Simulation summary

crystal, symmetry, case, experimental value, method, remark, result
Cd4 F6 O1, P42/nmc, "Cl_F (site 1 of 2), 1/24 substitution", -, DFT-HSE06, -, lattice constant a 7.599 Å; lattice constant c 5.495 Å; mean distance from the doped site to its 4 nearest neighbours 2.529 Å; change in volume per atom 2.535 %
Li2GeSO2, Cc, -, -, SevenNet-l3i5+D3(BJ) (machine-learned potential), doubtful: it includes the strain energy of another functional's geometry, energy of mixing from Li2GeO3 and Li2GeS3 in the Imm2 structure 100.5 meV/atom
Cd2 Hg1 Mg1 Te4, I-42m, "Ga_Hg, 1/4 substitution", -, DFT-HSE06, doubtful: it includes the strain energy of another functional's geometry, substitution energy 0.62 eV
nickel monoselenide, R-3m, "2D sheet, 4-layer slab", -, rVV10, -, work function 4.86 eV
MgY2F8, C2/m, "(110) surface, 11.0 Å film", -, mBEEF, -, ionization potential 8.59 eV
Ag1 Pt7, Fm-3m, "neutral H_i, 32-atom cell, Pt-rich growth conditions", -, DFT-HSE06, doubtful: it includes the strain energy of another functional's geometry, formation energy 0.28 eV
Nb7 Ru1, I4/mmm, -, -, WC, -, density of states within about 0.2 eV of the Fermi level 0.822 states/eV per atom
Pd4 Ru1 Sc5, P4/mmm, "neutral Sc_Ru, 40-atom simulation cell, with respect to the elemental phases", -, PET-MAD-S 1.6 (machine-learned potential), -, formation energy 2.65 eV
potassium azide, R-3m, "(11-20) surface, film 6.2 angstroms in thickness", -, SCAN+rVV10, doubtful: it includes the strain energy of another functional's geometry, surface energy 0.23 J/m2
VRh, P4/mmm, "(110) surface, 9.5 Å film", -, DFT-r2SCAN, -, work function 4.54 eV
Cu1 Ga1 Zr1, P-6m2, "neutral Ga_Zr (site 2 of 2), 36-atom simulation cell, with respect to the elemental phases", -, r2SCAN+D3(BJ)-ATM, -, formation energy 2.28 eV
Ag2 Cu2 Pt3, P-1, -, -, HSEsol, -, calculated band gap 0.00 eV
Au1 Ga1 Ni2, P4/mmm, "Ge_Ga, 1/8 substitution", -, DFT-PBEsol, -, substitution energy 0.34 eV
N1 Sc3 Si1, P4/mbm, "(100) surface, film 6.0 angstroms in thickness", -, BEEF-vdW, doubtful: it includes the strain energy of another functional's geometry, surface energy 1.38 J/m2
Al2 Cu1 Ru1, Fm-3m, "(110) surface, film 4.2 angstroms in thickness", -, DFT-PBEsol, -, density of states within about 0.2 eV of the Fermi level 0.539 states/eV per atom
distrontium iridium tetroxide, I4/mmm, -, Sr2IrO4 (I41/acd): volume 13.89 Å³/atom (diffraction), MACE-MPA-0 (machine-learned potential), -, volume 14.3 Å³/atom
Au1 Co1 Sn6, R-3, "Ag_Au, 1/4 substitution", -, SOGGA11, -, density of states within about 0.4 eV of the Fermi level 0.527 states/eV per atom
Ba2 O8 Zr3, C2/m, "(110) surface, film 11.5 angstroms in thickness", -, HSEsol, -, electron affinity 1.02 eV
Co1 Cu6 Ni2 Ru5, Amm2, -, -, DFT-PBEsol, -, density 10.55 g/cm³; mean distance to the nearest neighbour 2.498 Å; lattice constant a 3.677 Å; lattice constant b 3.678 Å; lattice constant c 24.75 Å; mean distance from Co to its 12 nearest neighbours 2.566 Å
Zr3NO, R-3, "neutral Zr vacancy, 30-atom cell", -, DFT-r2SCAN, -, density of states within about 0.4 eV of the Fermi level 0.457 states/eV per atom
Ag8 Ga3, C2/m, -, -, DFT-r2SCAN, -, formation energy 0.02 eV/atom
Ge3 Ti5, P63/mcm, "Si_Ge, 1/12 substitution", -, DFT-PBEsol, -, density of states within about 0.4 eV of the Fermi level 0.736 states/eV per atom
Hf5 Ru6 Sn1, Immm, "(001) surface, film 13.6 angstroms in thickness", -, DFT-HSE06, doubtful: it includes the strain energy of another functional's geometry, surface energy 2.94 J/m2
Ag2 Ca1 Se4 Te1, Imma, -, -, DFT-r2SCAN, -, density of states within about 0.4 eV of the Fermi level 0.370 states/eV per atom
Ga4 S3 Se1, C2/m, -, -, rVV10, -, hole mass (harmonic mean over directions) 0.264 m_e; shear modulus (Hill average) 18.90 GPa; Young's modulus (Hill average) 47.80 GPa; Poisson's ratio (Hill average) 0.265
As1 H1 Sr1, P21/m, "neutral V_Sr, 48-atom simulation cell, with respect to the elemental phases", -, mBEEF, doubtful: it includes the strain energy of another functional's geometry, formation energy 5.06 eV
Hf1 Ir2 Sc1, P4/mmm, "(110) surface, film 4.4 angstroms in thickness", -, DFT-r2SCAN, -, surface energy 1.85 J/m2
Ge1 Si2 Sn1, Ama2, "(100) surface, H-terminated 8.0 Å slab", -, sX-LDA, -, calculated band gap 1.23 eV
Nb1 O8 Sc2 Ta1, Cm, -, -, SevenNet-l3i5+D3(BJ) (machine-learned potential), -, shear modulus (Hill average) 48.08 GPa; Young's modulus (Hill average) 131.2 GPa; highest zone-centre vibration of the computed cell 856.6 cm⁻¹; Poisson's ratio (Hill average) 0.364; longitudinal speed of sound in a polycrystal 6.785 km/s; transverse speed of sound in a polycrystal 3.135 km/s
Co5 Pd2, C2/m, -, -, DFT (LDA), -, density of states within about 0.2 eV of the Fermi level 1.134 states/eV per atom; spin polarisation near the Fermi level -69.13 %; largest spin moment on one atom 1.741 μB
Si5 Sn3, I-42m, "C_Sn (site 1 of 2), 1/15 substitution", -, DFT-HSE06, -, calculated widest gap near the Fermi level 1.017 eV; calculated gap between filled and empty levels 1.017 eV
Heusler ScPd2Ga, -, "Pb_Ga, Pb doping level: 25%", -, PBEsol+DMFT, -, largest lasting moment of a d shell in the paramagnet 0.000 μB; largest instantaneous moment of a d shell 0.734 μB